First-principles data

crystal & space group & case & functional & remark & result & measured \\
\hline
cubic KTaO₃ & - & 5 GPa & DFT-PBE & doubtful & m_h* (harmonic average over directions) 1.393 m_0 & - \\
hexagonal CdSe & - & 4 GPa & DFT-PBE & - & m_h* (harmonic average over directions) 0.192 m_0 & CdSe (P63mc) at ambient pressure: hole mass 0.6 m_e (density-of-states) \\
rock-salt CaS & Fm-3m & - & DFT-PBE & - & m_h* (harmonic average over directions) 0.492 m_0 & - \\
cubic ZnTe & - & 0.5 GPa & WC & - & m_h* (harmonic average over directions) 0.181 m_0 & ZnTe (F-43m) at ambient pressure: hole mass 0.6 m_e (300 K) \\
O3-NaScO2 & R-3m & +2% biaxial strain in the (0001) plane & DFT (r2SCAN) & doubtful & m_h* (harmonic average over directions) 2.289 m_0 & - \\
zinc-blende ZnSe & F-43m & -1.5% biaxial strain in the (001) plane & DFT-PBE & - & m_h* (harmonic average over directions) 0.222 m_0; E_strained − E_unstrained 2.826 meV per atom; mean in-plane stress (negative in compression) -1.164 GPa & unstrained ZnSe (F-43m): hole mass 0.6 m_e (density-of-states) \\
ordered Sc₀.₅Ga₀.₅N & P3m1 & (0001) plane strained biaxially by -2% & DFT-PBEsol & doubtful & m_h* (harmonic average over directions) 5.210 m_0 & - \\
ceria (CeO₂) & Fm3̄m & (001) plane strained biaxially by +0.75% & WC & doubtful & m_h* (harmonic average over directions) 1.473 m_0 & - \\
cubic CdF₂ & - & 5 GPa & GLLB-SC & - & m_h* (harmonic average over directions) 1.071 m_0 & - \\
magnesite (MgCO₃) & R3̄c & - & TPSS & - & m_h* (harmonic average over directions) 3.216 m_0 & - \\
alpha-B & R-3m & -1% biaxial strain in the (0001) plane & vdW-DF2 & - & m_h* (harmonic average over directions) 0.291 m_0 & unstrained B (β-rhombohedral, R-3m): hole mass 1.8 m_e \\
calcite (CaCO₃) & - & - & DFT (r2SCAN) & - & m_h* (harmonic average over directions) 2.660 m_0 & - \\
wurtzite MgSe & - & (0001) plane strained biaxially by +1% & DFT-PBE & - & m_h* (harmonic average over directions) 0.490 m_0; E_strained − E_unstrained 1.227 meV per atom; mean in-plane stress (negative in compression) 0.700 GPa & - \\
cubic perovskite CsHgF₃ & - & - & DFT-PBEsol & doubtful & m_h* (harmonic average over directions) 0.828 m_0 & - \\
3C-SiC & F-43m & -2.4% biaxial strain in the (001) plane & GFN1-xTB (tight binding) & doubtful & m_h* (harmonic average over directions) 0.746 m_0 & unstrained SiC (3C, F-43m): hole mass 0.45 m_e \\
CaCS3 & R-3c & - & DFT-PBEsol & - & m_h* (harmonic average over directions) 1.181 m_0; Voigt–Reuss–Hill shear modulus 11.89 GPa; Hill Young's modulus E_H 32.38 GPa; C11 68.93 GPa; C12 37.63 GPa & - \\
Ba₄Se₃O & Pm3̄m & - & DFT-PBE & - & m_h* (harmonic average over directions) 1.274 m_0; Voigt–Reuss–Hill shear modulus 23.30 GPa; Hill Young's modulus E_H 58.33 GPa; highest zone-center phonon frequency of the computed cell 135.1 cm⁻¹; polycrystalline Poisson's ratio ν (Hill average) 0.252; aggregate compressional wave velocity V_P 3.780 km s⁻¹ & - \\
α-LiAlO₂ & R3̄m & (112̄0) plane strained biaxially by -0.8% & DFT-PBE & doubtful & m_h* (harmonic average over directions) 1.646 m_0 & - \\
antifluorite Li₂Se & Fm3̄m & - & GLLB-SC & - & m_h* (harmonic average over directions) 0.668 m_0 & - \\
InAl2P2As & I-4m2 & on the lattice of GaAl2P2As & DFT-PBEsol & - & m_h* (harmonic average over directions) 0.268 m_0 & - \\
CdI2-type SnSe₂ & - & - & PBE+D3(BJ) & doubtful: the gap is so narrow that the bands may be inverted & m_h* (harmonic average over directions) 0.466 m_0 & - \\
rutile SnO₂ & P4₂/mnm & +1.5% (001) biaxial strain, out-of-plane dimension fixed & LDA (VWN) & - & m_h* (harmonic average over directions) 1.425 m_0 & - \\
rock-salt SrSe & Fm-3m & -2.4% uniaxial strain along [110], other dimensions held & DFT-PBEsol & - & m_h* (harmonic average over directions) 0.397 m_0; E_strained − E_unstrained 4.769 meV per atom; uniaxial stress (+ tensile, − compressive) -2.113 GPa & - \\
ordered Mg₀.₅Cd₀.₅Se & P3m1 & - & DFT-PBEsol & - & m_h* (harmonic average over directions) 0.339 m_0; Voigt–Reuss–Hill shear modulus 14.47 GPa; Hill Young's modulus E_H 39.55 GPa; C11 70.41 GPa; C12 42.46 GPa & - \\
TiSiC₂ & P4̄m2 & - & DFT (LDA) & - & m_h* (harmonic average over directions) 1.152 m_0; Voigt–Reuss–Hill shear modulus 58.41 GPa; Hill Young's modulus E_H 159.6 GPa; C11 373.4 GPa; C12 72.77 GPa & - \\
matlockite-type BaFCl & P4/nmm & - & DFT-PBEsol & - & m_h* (harmonic average over directions) 1.444 m_0; Voigt–Reuss–Hill shear modulus 20.34 GPa; Hill Young's modulus E_H 53.44 GPa; C11 77.48 GPa; C12 26.93 GPa & C11 71.9 GPa (sound velocities), C12 28.2 GPa (sound velocities) \\
cubic diamond (C) & - & +2% (001) biaxial strain, out-of-plane dimension fixed & DFT-PBE & - & m_h* (harmonic average over directions) 0.337 m_0; E_strained − E_unstrained 16.06 meV per atom; mean in-plane stress (negative in compression) 21.59 GPa & unstrained C (diamond, Fd-3m): hole mass 0.75 m_e (298 K) \\
frankdicksonite (BaF₂) & - & 5 GPa & DFT-PBEsol & doubtful & m_h* (harmonic average over directions) 3.220 m_0 & - \\
NaNCO & R3m & (0001) plane strained biaxially by +0.75% & DFT (r2SCAN) & - & m_h* (harmonic average over directions) 2.358 m_0; E_strained − E_unstrained 0.092 meV per atom; mean in-plane stress (negative in compression) 0.350 GPa & - \\
rhombohedral BaTiO₃ & R3m & [0001] axis strained uniaxially by -1.5% & DFT-PBEsol & - & m_h* (harmonic average over directions) 1.229 m_0; E_strained − E_unstrained 2.431 meV per atom; uniaxial stress (+ tensile, − compressive) -3.878 GPa & - \\
wurtzite AlN & P6₃mc & +1% (101̄0) biaxial strain, out-of-plane dimension fixed & GLLB-SC & - & m_h* (harmonic average over directions) 0.732 m_0 & - \\
rock salt CaO & Fm3̄m & +1.6% strain along the [111] axis, no transverse cell relaxation & GLLB-SC & - & m_h* (harmonic average over directions) 1.215 m_0 & - \\